Computed values

NiKGe (#129) | r²SCAN+rVV10 | formation energy -0.2 eV per atom
Fe2Na7O6 (#11) | DFT (r2SCAN) | max. atomic moment 3.59 Bohr magnetons | saturation magnetic polarisation J_s 0.06 T | energy gain of the FM state over the most stable alternative spin configuration -21 meV per magnetic atom
YNiBN (P4/nmm) | DFT (PBE) | formation energy -1.1 eV per atom
VFeO4 (#82) | r²SCAN+U | calculated density 2.17 g/cm^3 | energy relative to competing phases 60 meV atom⁻¹; vs experimental value: VFeO4 (P-1): density = 3650 kg/m³
PtCdPb (Pnma) | DFT (r2SCAN) | compression modulus 74 GPa
Al4Co5Si2 (#71) | DFT (r2SCAN) | formation energy -0.5 eV per atom
scheelite-type NaIO4 | r²SCAN+rVV10 | volume 14 Å^3/atom; vs experimental value: volume = 14.18 Å³/atom (diffraction)
Cu8Na3Se8 (#166) | r²SCAN+rVV10 | calculated density 5.52 g/cm^3 | energy relative to competing phases 6 meV atom⁻¹ | cohesive energy 3.52 eV per atom | electronic density of states at the Fermi level N(E_F) 0.50 per eV per atom
ordered Cs0.75Rb0.25Sn (#160) | hybrid DFT (HSE06) | theoretical bandgap energy 0.9 eV
Ag4La3Si4 (#71) | DFT (r2SCAN) | total magnetic moment per atom 0.0 μB/atom
Bi3Ir5Zr5Sb2 (#44) | r²SCAN+D4 | total magnetic moment per atom 0.0 μB/atom
Ca5Sn3H (I4/mcm) | r²SCAN+rVV10 | total magnetic moment per atom 0.1 μB/atom
CuAl2-type NiTa2 (#140) | DFT (r2SCAN) | total magnetic moment per atom 0.0 μB/atom
IrSbTe (#198) | DFT (PBE) | formation energy -0.4 eV per atom
RbBiSiS4 (P21/c) | r²SCAN+rVV10 | volume 26 Å^3/atom; vs experimental value: volume = 26.63 Å³/atom (153 K, diffraction)
Ni6FeMgH2 (#225) | DFT (r2SCAN) | calculated density 7.68 g/cm^3 | cohesive energy 3.98 eV per atom | electronic density of states at the Fermi level N(E_F) 0.596 per eV per atom
CsCoCl3 (P63/mmc) | DFT (r2SCAN) | calculated density 3.63 g/cm^3 | cohesive energy 3.44 eV per atom
CrVB2O6 (#148) | r²SCAN+U | volume 9 Å^3/atom
CaB2 (#191) | DFT (PBE) | volume 12 Å^3/atom
W2CoBe2 (Immm) | DFT (r2SCAN) | modulus of elasticity in shear 178 GPa | Young's modulus (Y) 437 GPa
Li4H7N3 (#25) | hybrid DFT (HSE06) | theoretical bandgap energy 4.6 eV
Be2Fe(PO4)2 (P-4) | r²SCAN+U | calculated density 3.04 g/cm^3 | energy relative to competing phases 68 meV atom⁻¹
NiRb2O2 (#139) | DFT (r2SCAN) | max. atomic moment 1.28 Bohr magnetons | saturation magnetic polarisation J_s 0.00 T | energy gain of the FM state over the most stable alternative spin configuration -5 meV per magnetic atom
YGdN2 (#166) | DFT (PBE) | max. atomic moment 6.85 Bohr magnetons | saturation magnetic polarisation J_s 1.35 T | Fermi-level spin polarization magnitude 99 % | energy gain of the FM state over the most stable alternative spin configuration 1 meV per magnetic atom